First-principles data

permingeatite (Cu₃SbSe₄) by DFT-r2SCAN -> formation energy per atom -0.23 eV per atom; vs experimental value: formation enthalpy = -178.6 kJ/mol, or -0.2314 eV/atom (powder, 298 K, EMF)
CaAuB (P-6m2) by RPA@r2SCAN -> formation energy per atom -0.05 eV per atom
AuNiO2 (R-3m) by DFT-r2SCAN -> electronic DOS in a window of about ±0.4 eV centered on the Fermi energy 0.451 states/eV per atom, degree of spin polarisation around EF 68.92 %, maximum phonon frequency at Γ (simulation cell) 601.7 cm^-1, largest local spin magnetic moment μ_spin 1.151 μ_B
Ge₅S₂Se₂Te (R3m) by DFT-HSE06 -> computed direct band gap 0.884 eV, hole conductivity effective mass (directional harmonic mean) 0.465 m₀
In₄CuIr (P4/mmm) by PET-OMAD-S (machine-learned potential) -> average volume per atom 20.8 Å³/atom
ZrSi2-type HfGe₂, -0.75% biaxial strain in the (001) plane by DFT-r2SCAN -> a-axis length 3.756 Å, unit-cell edge length b 14.92 Å, length of lattice vector c 3.772 Å, density 10.18 g/cm³, mean nearest-neighbour (NN) spacing 2.666 Å, minimum first-shell distance around Hf 2.752 Å; vs experimental value: HfGe2 (Cmcm): a = 3.815, b = 15.004, c = 3.78 Å (diffraction, on the paper's own axes)
MgCu₂GeS₂Te₂ (Fmm2) by HISS -> computed energy band gap 1.49 eV
MgZnIn (F-43m), on the lattice of MgAuIn by DFT (LDA) (remark: without LO-TO splitting) -> highest optical phonon frequency at Γ 195 cm^-1
La2YCu3O6 (C2/m) by SOGGA (remark: doubtful: it includes the strain energy of another functional's geometry) -> formation energy per atom -2.30 eV per atom
CuAuRb₂Se₂ (C2/m) by DFT-PBEsol -> computed direct band gap 1.354 eV
Be₂Li₂PAs (P6̄m2) by PET-OMat-S (machine-learned potential) -> formation energy per atom -0.49 eV per atom
MnGa4 (Im-3m), +2% biaxial strain in the (111) plane, other dimensions held by MACE-MPA-0 (machine-learned potential) -> maximum phonon frequency at Γ (simulation cell) 249.1 cm^-1, energy relative to the unstrained structure 8.126 meV atom⁻¹, ⟨σ∥⟩ (tension positive) 3.474 GPa
La₂BaSe₃ (P3̄m1) by DFT-PBEsol (remark: without LO-TO splitting) -> highest optical phonon frequency at Γ 183 cm^-1
PbHfSr₄O₈ (P2/m) by DFT-PBEsol -> formation energy per atom -2.67 eV per atom
In4GaP4Sb (Imm2), at 6 GPa by DFT-HSE06 -> average volume per atom 24.3 Å³/atom
MgB₂F₈ (C2/m) by HSE06+D3(BJ) (remark: doubtful) -> formation energy per atom -3.21 eV per atom